DFT results

| Formula | Space group | System | Theory | Remark | Mean atomic volume [Å^3/atom] | measured |
|---|---|---|---|---|---|---|
| orthorhombic ZnGeN2 | - | - | DFT (LDA) | - | 11 | volume = 11.40 Å³/atom (diffraction) |
| LuLaPCl | #160 | - | SevenNet-0 (machine-learned potential) | - | 24 | - |
| α-GeTe | R3m | - | DFT-PBEsol | - | 26 | GeTe (Fm-3m): volume = 27.27 Å³/atom (diffraction) |
| Cu2SSe | P3m1 | at 10 GPa | PET-OMat-S (machine-learned potential) | - | 17 | - |
| Na2PtO2 | #71 | biaxial ε∥ = -2.4%, (001) plane | PET-OMAD-S (machine-learned potential) | - | 13 | unstrained Na2PtO2 (Immm): volume = 13.71 Å³/atom (diffraction) |
| ordered Na0.8Li0.2Br | #139 | - | DFT-r2SCAN | - | 25 | - |
| Cs2PbGeI6 | #123 | 1.5 GPa | PBE+D3 | - | 45 | - |
| MnB2 | #191 | - | DFT-r2SCAN | not the ground state; doubtful | 8 | volume = 7.92 Å³/atom (diffraction) |
| InGaAlSb3 | #156 | - | DFT-PBEsol | - | 31 | - |
| Ba2InVO6 | #123 | - | DFT-r2SCAN | - | 14 | - |
| ZrTa2C3 | #164 | +2.4% uniaxial strain parallel to [0001] | optB88-vdW | - | 12 | - |
| VSe | Cmcm | - | MACE-MPA-0 (machine-learned potential) | doubtful: it relaxed to a cell whose proportions differ from the given one's by over 8% | 18 | VSe (P63/mmc): volume = 16.59 Å³/atom (diffraction) |
| Eu5Al2Sb6 | #55 | - | PBE+U | - | 32 | - |
| CsCl-type ZrCu | - | - | DFT-PBEsol | - | 17 | - |
| ZrTa4C5 | #166 | 5 GPa | DFT-PBE | - | 11 | - |
| BiF3 | #194 | - | SevenNet-0+D3(BJ) (machine-learned potential) | - | 13 | BiF3 (Fm-3m): volume = 12.10 Å³/atom (295 K, diffraction) |
| Ga3AlN4 | Pm | at 4 GPa | DFT-PBEsol | - | 11 | - |
| rock-salt ScBi | - | +1% uniaxial strain parallel to [111] | DFT-PBEsol | - | 26 | - |
| Ba2Sr2MoRuO8 | Amm2 | +2% biaxial strain in the (001) plane | DFT-PBE | - | 15 | - |
| Si3CGe2 | #44 | - | DFT-PBE | - | 17 | - |
| AlMoCo2 | Cmmm | - | DFT (LDA) | - | 12 | - |
| In2AlAs3 | #156 | - | PBE+D3(BJ) | - | 27 | - |
| TaNbO5 | P21/m | -1.2% uniaxial strain along [010] | PET-OMat-S (machine-learned potential) | - | 14 | - |
| lonsdaleite (C) | #194 | - | DFT-PBEsol | - | 6 | volume = 5.66 Å³/atom (diffraction) |